PbO2 (Fm-3m)
functional: TM
formation energy: -0.90 eV/atom
expt.: PbO2 (plattnerite, P42/mnm): formation enthalpy = -277.4 kJ/mol, or -0.9584 eV/atom (298.15 K)

TaZrSe2 (P63/mmc)
functional: PBEsol
density of states within about 0.2 eV of the Fermi level: 0.953 states/eV per atom
shear modulus (Hill average): 30.08 GPa
Young's modulus (Hill average): 82.23 GPa
elastic constant C11: 175.4 GPa
elastic constant C12: 40.47 GPa
elastic constant C13: 50.58 GPa

Pd3In2 (P-3m1)
functional: LDA (VWN)
density of states within about 0.2 eV of the Fermi level: 0.487 states/eV per atom

rhombohedral Mo₆Co₇ (#166)
functional: N12
net magnetic moment: 0.13 μB/atom

n-butane (C₄H₁₀)
functional: HSE06+D3
lattice constant a: 5.622 Å
lattice constant b: 5.116 Å
lattice constant c: 7.800 Å
density: 0.891 g/cm³
mean distance to the nearest neighbour: 1.093 Å
β of the conventional cell: 105.1 °
expt.: a = 5.708, b = 5.174, c = 7.87 Å (65 K, neutron powder diffraction, on the paper's own axes)

trigonal MgCdBe₂Te₄ (#156)
functional: WC
formation energy: -0.40 eV/atom

rhombohedral HgCdSeTe (#160)
functional: PET-OMat-S (machine-learned potential)
lowest optical phonon at the zone centre (negative if imaginary): 22.03 cm⁻¹

CoRuCu16 (C2/m)
functional: r²SCAN
density of states within about 0.4 eV of the Fermi level: 0.455 states/eV per atom
spin polarisation near the Fermi level: -14.12 %
largest spin moment on one atom: 1.852 μB

triclinic BiSbS₄ (#2)
functional: PET-OMAD-S+D3(BJ) (machine-learned potential)
volume: 21.4 Å³/atom

Mg4Zn2STe5 (P3m1), on the lattice of Mg4Sn2STe5
functional: HSE03+SOC
calculated band gap: 0.00 eV

trigonal Cd₃SSe₂ (#156)
functional: HSE06
calculated smallest direct gap: 1.605 eV
hole mass (harmonic mean over directions): 0.379 m_e

Rb5AgO2S (P4/mmm)
functional: r2SCAN-L
volume: 31.5 Å³/atom